First-principles data

cubic barium phosphide (Ba2P) [Fm-3m]; rev-vdW-DF2; bulk modulus B: 32 GPa
monoclinic Ge2 In1 O7 Y1 [C2], -2% biaxial strain parallel to (001); r²SCAN+rVV10+SOC; volume: 13.0 Å³/atom
tetragonal Nb-Au compound Nb3Au2 [I4/mmm], uniaxial strain ε = -1.5% along [100]; HSE06; volume: 17.5 Å³/atom; vs lab value: unstrained Nb3Au2 (I4/mmm): volume 17.34 Å³/atom (diffraction)
trigonal C4 Si1 Ta1 Ti2 [P3m1], under uniaxial strain of -2.4% in the [0001] direction, other dimensions fixed; HSE06; calculated E_g: 0.00 eV
NaMgAsO4 [I-4], at 5 GPa; PBEsol; volume: 13.8 Å³/atom
orthorhombic ordered Cd0.5Hg0.5Te [Pmc21]; OFR2; formation energy from the elements: -0.31 eV atom⁻¹
tetragonal W-Ta-Pd compound WTaPd4 [P4/mmm]; HISS; calculated E_g: 0.00 eV
cubic potassium sodium iridium hydride (K2NaIrH6) [Fm-3m], +1.6% biaxial strain parallel to (110); HSE06; calculated E_g^dir: 3.815 eV
orthorhombic Ni-Al compound Ni5Al3 [Cmmm], +3% biaxial (010) strain at constant perpendicular cell length; EAM (force field); lowest ω_opt(Γ) (< 0 if imaginary): 100.6 1/cm
CrW2 [C2/m], on the lattice of VW2; r²SCAN; density of electronic states g(E) within roughly 0.2 eV on either side of the Fermi level: 0.521 states/eV per atom
Ca2SnTe3 [P-3m1]; LDA (remark: doubtful: it includes the strain energy of another functional's geometry); formation energy from the elements: -1.18 eV atom⁻¹
orthorhombic N1 P1 S1 [I212121]; r²SCAN (remark: without LO-TO splitting); highest-frequency Γ mode without LO–TO splitting: 1125 1/cm
trigonal Pd3 S3 Se2 Te1 [P3m1], at the lattice parameters of Pt3TeS3Se2; HSEsol; density of electronic states g(E) within roughly 0.2 eV on either side of the Fermi level: 0.219 states/eV per atom
MgAlB4 [Immm]; HSE06; calculated E_g: 0.00 eV; vs lab value: MgAlB4 (phase not stated): band gap 0 eV (a metal, no gap)
monoclinic rubidium actinium lanthanum selenide (Rb2AcLaSe4) [P2/m]; PBEsol; formation energy from the elements: -1.78 eV atom⁻¹
rhombohedral ordered Ga0.5Al0.5BN2 [R3m], +2% biaxial strain parallel to (0001); PET-MAD-S 1.6 (machine-learned potential); E(ε) − E(0): 11.61 meV per atom; average in-plane normal stress (+ tensile, − compressive): 10.70 GPa
orthorhombic niobium tungsten silicide (Nb2WSi6) [C222]; PET-MAD-S 1.6 (machine-learned potential); bulk modulus B: 180 GPa
triclinic ordered W0.5Mo0.5SeS [P1]; PET-OMat-S+D3(BJ) (machine-learned potential); volume: 18.7 Å³/atom
Ba2MgTeO6 [Fm-3m]; rSCAN; calculated E_g^dir: 2.977 eV
triclinic Br2 Hf1 Se2 [P-1]; LDA; electron effective mass m*: 0.99 m0
SnHg4Se2Te3 [R3m], on the lattice of SnPb4Se2Te3; PET-OMAD-S (machine-learned potential) (remark: without LO-TO splitting); highest-frequency Γ mode without LO–TO splitting: 148 1/cm
cubic Cr-Sn compound CrSn4 [Im-3m]; HSE06; net spin moment: 0.65 Bohr magnetons per atom
trigonal beryllium sulfide (BeS) [P-3m1]; PBEsol+D3(BJ); calculated E_g: 5.17 eV; vs lab value: BeS (F-43m): band gap 5.5 eV
TaZnAl2 [P4/mmm]; HSE06 (remark: doubtful: it includes the strain energy of another functional's geometry); formation energy from the elements: -0.20 eV atom⁻¹